When Mo1 Ni6 O12 in R-3 is calculated with PBE+U, the lattice parameter a is 9.094 Å and the c lattice constant is 8.108 Å. When Ca1 Cd1 Mn1 O4 in I4mm is calculated with GGA-PBEsol (remark: doubtful), the calculated energy band gap is 0.7 eV. We ran GGA-PBE on trigonal LN (initial space group R3c) and found that its volumetric mass density is 4.506 g/cm3, its average distance from each atom to its closest neighbor is 1.924 Å, its lattice parameter a is 5.190 Å, its c lattice constant is 14.02 Å and its shortest interatomic distance involving Nb is 1.884 Å. When it is measured, the density is 4.63 g/cm³ (single crystal) and a = 5.147, c = 13.856 Å (trigonal R3c, 298 K). We ran MACE-MPA-0 (machine-learned potential) on As1 Ga1 In2 Sb2 in P3m1 (remark: without LO-TO splitting) and found that its top zone-centre optical mode is 200 cm^-1. When α-Zr in P63/mmc is calculated with EAM (force field), the volume is 23 Å3/atom. Experimentally, Zr (P63/mmc) has a volume of 23.28 Å³/atom (diffraction). We ran SevenNet-0 (machine-learned potential) on a two-dimensional crystal of ordered InTe0.5Se0.5 (biaxially strained in plane by +1.5%) and found that its energy difference ΔE with respect to the unstrained lattice is 2.796 meV/atom and its mean normal membrane stress (tension positive) is 0.745 N/m. When Si2 Ti1 V1 in Cmmm is calculated with LAK (remark: doubtful), the Fermi-surface average of v_F is 3.817 10⁵ m/s. We ran PBE+D3(BJ) on B1 In1 Sb2 in R3m and found that its density of states within about 0.2 eV of the Fermi energy is 0.212 states/eV per atom and its Fermi-surface average of v_F is 4.372 10⁵ m/s. We ran r²SCAN on Ba2 Bi1 Se6 Ta1 in Fm-3m and found that its calculated minimum direct band gap is 0.875 eV. When Ag1 Cl8 Cu1 In2 in P-4 is calculated with SCAN, the calculated energy band gap is 1.5 eV. When WS3 in P4/nmm is calculated with GGA-PBEsol, the volume is 29 Å3/atom. When Ce1 Sb1 Sn2 Ti2 in P4mm (at the lattice parameters of CeTi2Ge2Sb) is calculated with GGA-PBE, the average distance from each atom to its closest neighbor is 2.843 Å and the average first-shell bond length around the Sn site is 2.847 Å. When Zr2RhGa in Pmmm is calculated with PET-OMat-S (machine-learned potential) (remark: doubtful: it relaxed to a cell whose proportions differ from the given one's by over 8%; without LO-TO splitting), the top zone-centre optical mode is 213 cm^-1. When a sheet of Ta3SnSe8 (on the lattice of Ti3SnSe8) is calculated with LDA, the E_vac − E_F is 5.1 eV. When anatase hafnium dioxide is calculated with SCAN (remark: doubtful), the hole effective mass m_h* harmonically averaged over directions is 1.081 m_0. When Ag6STeI2 in C2 is calculated with GGA-PBE, the lattice parameter a is 7.144 Å, the lattice parameter b is 7.373 Å, the c lattice constant is 10.21 Å, the volumetric mass density is 6.552 g/cm3, the average distance from each atom to its closest neighbor is 2.688 Å and the conventional unit cell angle β is 91.43 deg. We ran GFN1-xTB (tight binding) on C1 Si3 in P-3m1 and found that its volume is 16 Å3/atom. We ran MACE-MPA-0 (machine-learned potential) on B1 Cr2 Hf4 N1 in P-3m1 and found that its volume is 16 Å3/atom. We ran GGA-PBE on La8N4S3Se3 in Pm and found that its CBM effective mass is 0.88 m_0. When Pd1 Pt1 Si4 Ti2 in Pm (-3.6% equibiaxial strain in (100)) is calculated with revPBE, the density of states within about 0.2 eV of the Fermi energy is 0.491 states/eV per atom. When CaF2 in Fm-3m (+1% biaxial strain in the (001) plane) is calculated with GGA-PBEsol, the hole effective mass m_h* harmonically averaged over directions is 1.950 m_0. We ran LDA+SOC on C2 Hf1 Mo2 Si1 in P3m1 and found that its density of states within about 0.2 eV of the Fermi energy is 0.777 states/eV per atom. We ran LDA on Ge2 In1 Sc1 Te5 in P3m1 and found that its volume is 28 Å3/atom. We ran MACE-MPA-0 (machine-learned potential) on ordered NbW0.5Mo0.5 in Pmm2 (+1% equibiaxial strain in (001)) and found that its energy difference ΔE with respect to the unstrained lattice is 3.372 meV/atom and its average in-plane normal stress (+ tensile, − compressive) is 3.129 GPa. We ran GGA-PBEsol on C5 Nb2 Si3 in R3m and found that its volumetric mass density is 4.670 g/cm3, its average distance from each atom to its closest neighbor is 1.946 Å, its lattice parameter a is 3.167 Å, its c lattice constant is 40.55 Å and its average Nb-site bond length (4 nearest neighbors) is 2.060 Å. When YScO3 in P2/m (-0.5% biaxial strain in the (001) plane) is calculated with GGA-PBE, the first-shell O bond distance (max.) is 2.875 Å and the relative change in the (001) interplanar spacing is 0.560 %. When Y2Li2MgSn in P-6m2 is calculated with PET-OMat-S (machine-learned potential) (remark: without LO-TO splitting), the top zone-centre optical mode is 365 cm^-1. We ran revTPSS on Nb1 Te4 W1 in P-6m2 and found that its density of states within about 0.2 eV of the Fermi energy is 0.540 states/eV per atom. When Al3 As2 Sb1 in Imm2 (+2% equibiaxial strain in (001)) is calculated with SevenNet-l3i5 (machine-learned potential), the energy difference ΔE with respect to the unstrained lattice is 5.076 meV/atom and the average in-plane normal stress (+ tensile, − compressive) is 1.541 GPa. When Ir1 Ru1 Si4 in P4/mmm is calculated with GGA-PBE, the volume is 15 Å3/atom. When ordered Hf0.5Zr0.5WN in P4mm is calculated with LDA, the volume is 13 Å3/atom. We ran MEAM (force field) on molybdenum (+0.8% equibiaxial strain in (001)) and found that its energy difference ΔE with respect to the unstrained lattice is 3.209 meV/atom and its average in-plane normal stress (+ tensile, − compressive) is 4.065 GPa.